Calculated properties

compound  symmetry  functional  result  experimental value
Mn3Ga2O8  #12  hybrid DFT (HSE06)  theoretical lowest direct bandgap 3.19 eV; calculated density 5.09 g cm⁻³; energy above the lowest-energy combination of other phases -4 meV atom⁻¹  -
SrTi2O4  #63  hybrid DFT (HSE06)  theoretical lowest direct bandgap 2.06 eV; calculated density 5.04 g cm⁻³; energy above the lowest-energy combination of other phases 32 meV atom⁻¹  -
Ag2BeGeS4  Pmn21  hybrid DFT (HSE06)  theoretical lowest direct bandgap 2.12 eV; theoretical electronic band gap Eg with SOC included 2.12 eV; calculated density 4.43 g cm⁻³; energy above the lowest-energy combination of other phases 26 meV atom⁻¹  -
Na4Sb2O5  #2  hybrid DFT (HSE06)  theoretical lowest direct bandgap 3.33 eV  -
BaCu2VO5  #19  hybrid DFT (HSE06)  theoretical lowest direct bandgap 3.14 eV  -
GeSi4Br2  #164  hybrid DFT (HSE06)  theoretical lowest direct bandgap 1.17 eV; theoretical electronic band gap Eg with SOC included 1.05 eV  -
SrLaInSeS3  Pmc21  hybrid DFT (HSE06)  theoretical lowest direct bandgap 2.04 eV; theoretical electronic band gap Eg with SOC included 1.87 eV  -
SnGe2S3  #11  hybrid DFT (HSE06)  theoretical lowest direct bandgap 1.07 eV; theoretical electronic band gap Eg with SOC included 0.69 eV  -
Ge2TeSe  #11  hybrid DFT (HSE06)  theoretical lowest direct bandgap 0.55 eV  -
Ba3SrC6  #4  hybrid DFT (HSE06)  theoretical lowest direct bandgap 1.44 eV; theoretical electronic band gap Eg with SOC included 1.41 eV  -
MgBeSi2C3  P63/mmc  hybrid DFT (HSE06)  theoretical lowest direct bandgap 3.77 eV  -
BeSO4 (beryllium sulfate)  #148  hybrid DFT (HSE06)  theoretical lowest direct bandgap 8.88 eV  -
InSnS2Cl  #62  hybrid DFT (HSE06)  theoretical lowest direct bandgap 2.72 eV; theoretical electronic band gap Eg with SOC included 2.47 eV  -
Ti2TaO5N  #109  hybrid DFT (HSE06)  theoretical lowest direct bandgap 2.84 eV; theoretical electronic band gap Eg with SOC included 2.84 eV; calculated density 5.75 g cm⁻³; energy above the lowest-energy combination of other phases 44 meV atom⁻¹  -
RaGe4O9  #33  hybrid DFT (HSE06)  theoretical lowest direct bandgap 4.96 eV; theoretical electronic band gap Eg with SOC included 4.91 eV  -
K5(CN2)2(NH2)  #56  hybrid DFT (HSE06)  theoretical lowest direct bandgap 4.41 eV  -
CaO2 (calcium peroxide)  #15  hybrid DFT (HSE06)  theoretical lowest direct bandgap 5.51 eV; calculated density 3.22 g cm⁻³; energy above the lowest-energy combination of other phases 19 meV atom⁻¹  CaO2 (I4/mmm): density = 3.23 g/cm³
delafossite CuGaO2  R-3m  hybrid DFT (HSE06)  theoretical lowest direct bandgap 3.88 eV; theoretical electronic band gap Eg with SOC included 2.49 eV  band gap = 2.55 eV (powder, optical absorption); CuGaO2 (Pna21): band gap = 1.47 eV (powder, diffuse reflectance absorption edge)
LaAg2AlS4  I222  hybrid DFT (HSE06)  theoretical lowest direct bandgap 1.50 eV; theoretical electronic band gap Eg with SOC included 1.14 eV; calculated density 4.86 g cm⁻³; energy above the lowest-energy combination of other phases 69 meV atom⁻¹  -
SrZn3Ti4O12  #204  DFT (r2SCAN)  theoretical lowest direct bandgap 2.35 eV  -
TlSc3S5  #62  hybrid DFT (HSE06)  theoretical lowest direct bandgap 2.20 eV; theoretical electronic band gap Eg with SOC included 2.18 eV  -
SrCu2O4  #65  hybrid DFT (HSE06)  theoretical lowest direct bandgap 2.93 eV; calculated density 4.70 g cm⁻³; energy above the lowest-energy combination of other phases 5 meV atom⁻¹  -
RbKLi2O2  #54  hybrid DFT (HSE06)  theoretical lowest direct bandgap 4.16 eV  -
Al5As3Se3  Pmc21  hybrid DFT (HSE06)  theoretical lowest direct bandgap 3.10 eV  -